Simulation summary

Formula  Space group  System  observed  Method  Result
BiF3  Fm-3m  -  -  hybrid DFT (HSE06)  calculated min. direct gap 5.861 eV
HgMg$_{2}$Se$_{2}$Te  Cm, No. 8  -  -  hybrid DFT (HSE06)  calculated min. direct gap 1.927 eV
C10H10Br6IN2P  C2/m  at 1 GPa  -  GW (G0W0@r2SCAN)  calculated min. direct gap 2.726 eV
gallium vanadate (GaVO$_{4}$)  Cmmm, No. 65  -  -  DD-RSH-CAM  calculated min. direct gap 2.446 eV
tin platinum sulfide (Sn$_{3}$Pt$_{2}$S$_{10}$)  P$\bar{3}$m1, No. 164  -  -  HSE06+D3(BJ)  calculated min. direct gap 1.949 eV
CaGeTe$_{2}$  Fd$\bar{3}$m, No. 227  -  -  hybrid DFT (HSE06)  calculated min. direct gap 2.325 eV; median ħω of optical transitions 3.765 eV
BiSbSe$_{2}$Te  P3m1, No. 156  -  BiSbSe2Te (alloy, R-3m): band gap = 0.26 eV (5 K, onset of infrared transmittance)  HSE06+D3(BJ)  calculated min. direct gap 0.704 eV
ordered W$_{0.75}$Mo$_{0.25}$O$_{3}$  I4mm, No. 107  under biaxial strain of +1% in the (110) plane  -  evGW0@PBEsol  calculated min. direct gap 1.383 eV
Mg$_{3}$TeSe$_{2}$  Immm, No. 71  -  -  DFT (PBEsol)  calculated min. direct gap 0.815 eV
AlGaPSb  P$\bar{4}$m2, No. 115  -  -  B3LYP  calculated min. direct gap 1.495 eV
CSe2  Cmce  at 1.5 GPa  -  DFT (LDA)  calculated min. direct gap 1.675 eV
C16H6S6  C2/c  at 1.5 GPa  -  r2SCAN+D3(BJ)  calculated min. direct gap 1.729 eV
K2PtI3Br  Amm2  -  -  DFT (PBEsol)  calculated min. direct gap 1.105 eV
C$_{2}$H$_{6}$Hg$_{2}$O$_{6}$Te$_{2}$  C2/c, No. 15  at p = 6 GPa  -  rVV10  calculated min. direct gap 1.082 eV
ScCa2TaO6  Fm-3m  -  -  DD-r2SCANH  calculated min. direct gap 5.529 eV
lead titanium oxide (PbTi$_{3}$O$_{7}$)  P2$_{1}$/m, No. 11  -1% [100] uniaxial strain  -  N12  calculated min. direct gap 2.262 eV